Simulation summary

MgTe [R3m] (+1% biaxial strain in the (0001) plane) was studied in PBEsol, where its theoretical band-gap energy equals 2.25 eV. Experimentally, unstrained MgTe (F-43m) has a band gap of 3.5 eV (quoted in the Experimental column of Table 1). Within GW (G0W0 from HSE06), Rb2TlI3 [Immm] (+1.5% biaxial strain in the (001) plane) is found to have a theoretical band-gap energy of 5.53 eV. NbRu2 [I4/mmm] (on the lattice of MoRu2) was studied in PBEsol, where its theoretical band-gap energy equals 0.00 eV. Within HSE06, Zn3Sc2Os [P4/mmm] (on the lattice of Mg3Sc2Os) is found to have a theoretical band-gap energy of 0.00 eV. ordered In$_{0.8}$Al$_{0.2}$As$_{0.6}$Sb$_{0.4}$ [Cm, #8] was studied in r2SCAN, where its theoretical band-gap energy equals 0.18 eV. Sn$_2$In$_2$Te$_5$ [Cm, #8] was studied in HSE06, where its theoretical band-gap energy equals 0.00 eV. CaPb$_2$WO$_6$ [C2/m, #12] was studied in r2SCAN, where its theoretical band-gap energy equals 2.31 eV. Within rev-vdW-DF2, KNa$_2$Au$_3$P$_2$ [R-3m, #166] (strained +3% in shear between [1-100] and [0001]) is found to have a theoretical band-gap energy of 0.21 eV. ZrAl2Ga [P4/mmm] (on the lattice of ZrZn2Ga) was studied in HSE12s, where its theoretical band-gap energy equals 0.00 eV. Within RS-DDH, AlScN2 [C2/m] (-1.5% biaxial strain in the (100) plane) is found to have a theoretical band-gap energy of 1.74 eV. Within r2SCAN-L, white tin (tin) (uniaxially strained by +1.5% along [110]) is found to have a theoretical band-gap energy of 0.00 eV. Experimentally, unstrained Sn (I41/amd) has a band gap of 0 eV (a metal, no gap). RbGaBr$_3$ [C2/m, #12] was studied in LDA, where its theoretical band-gap energy equals 2.82 eV. Cs$_2$Ag$_3$H$_5$ [C2/m, #12] (fixed Cs$_2$Na$_3$H$_5$ cell) was studied in mTASK, where its theoretical band-gap energy equals 1.97 eV. Bi$_2$OS$_2$ [P4/nmm, #129] (strained +6.75% in shear between [001] and [100]) was studied in HSE12+SOC, where its theoretical band-gap energy equals 0.71 eV. In experiments on unstrained Bi2OS2 (tetragonal layered, CeOBiS2 type, P4/nmm), the band gap is 0.99 eV (powder, diffuse reflectance). La$_2$GaAl$_2$Ge [P-6m2, #187] (ε$_{biax}$ = +1% in the (0001) plane, all other strains zero) was studied in HISS+SOC, where its theoretical band-gap energy equals 0.00 eV. Be$_3$ZnSe$_3$Te [Pm, #6] was studied in HSE06, where its theoretical band-gap energy equals 2.28 eV.